Ba3Cd2As4 (C2/m): calculated and measured properties

Volume: calculated: CHGNet 0.3.0+D3(BJ) (machine-learned potential) 29.14 Å³/atom; PET-MAD-S 1.6+D3(BJ) (machine-learned potential) 29.27 Å³/atom; DFT-r2SCAN 30.01 Å³/atom; MACE-MPA-0 (machine-learned potential) 30.5 Å³/atom; PET-OMat-S (machine-learned potential) 30.71 Å³/atom; DFT-PBE 30.57 Å³/atom; r²SCAN+rVV10 29.45 Å³/atom | measured: 29.56 Å³/atom (296 K, diffraction)